CsK (#221), (001) in-plane biaxial strain of -1%; GGA-PBEsol (remark: doubtful: the differences between the cells may be largely numerical noise or rounding; without LO-TO splitting); highest zone-center phonon frequency 59 cm⁻¹
SiGe (#25), (001) in-plane biaxial strain of +0.8%; Tersoff (force field) (remark: without LO-TO splitting); highest zone-center phonon frequency 497 cm⁻¹ [measured: Si0.5Ge0.5 (diamond-type random alloy, Fd-3m): highest zone-centre phonon = 490 cm⁻¹ (film, 300 K, Raman scattering)]